{"compound": "WMoS4", "space_group": "R3m", "method": "HSE06", "calculated widest gap near the Fermi level [eV]": 1.354, "calculated gap between filled and empty levels [eV]": 1.354, "experiment": "Mo0.5W0.5S2 (R3m): optical gap = 1.87 eV (nanostructure, 1 layer, 295 K, reflectance contrast)"}
{"compound": "Al2 In1 N5 Sc2", "space_group": "R-3m", "system": "neutral antisite aluminum on the indium sublattice, supercell of 40 atoms", "method": "PBE", "calculated widest gap near the Fermi level [eV]": 1.328, "calculated gap between filled and empty levels [eV]": 1.328}
{"compound": "Cd3 Mg1 S2 Se2", "space_group": "Cmm2", "method": "HSE06@PBE", "calculated widest gap near the Fermi level [eV]": 2.078, "calculated gap between filled and empty levels [eV]": 2.078}
{"compound": "Ga1 In2 P3", "space_group": "P3m1", "method": "PBEsol", "calculated widest gap near the Fermi level [eV]": 0.536, "calculated gap between filled and empty levels [eV]": 0.536}
{"compound": "I2 Mg1 O6", "space_group": "P3", "method": "HSE06@PBE", "calculated widest gap near the Fermi level [eV]": 4.609, "calculated gap between filled and empty levels [eV]": 4.609}
{"compound": "GaSe", "space_group": "P-6m2", "method": "LDA", "calculated widest gap near the Fermi level [eV]": 0.566, "calculated gap between filled and empty levels [eV]": 0.566, "experiment": "band gap = 2.01 eV (hexagonal layered, 300 K, photoluminescence)"}
{"compound": "Mg7 Se1 Te6", "space_group": "R-3m", "method": "PBEsol0", "calculated widest gap near the Fermi level [eV]": 1.742, "calculated gap between filled and empty levels [eV]": 1.742}
{"compound": "C2 K2 Pt1", "space_group": "P-3m1", "method": "rVV10", "calculated widest gap near the Fermi level [eV]": 0.816, "calculated gap between filled and empty levels [eV]": 0.816}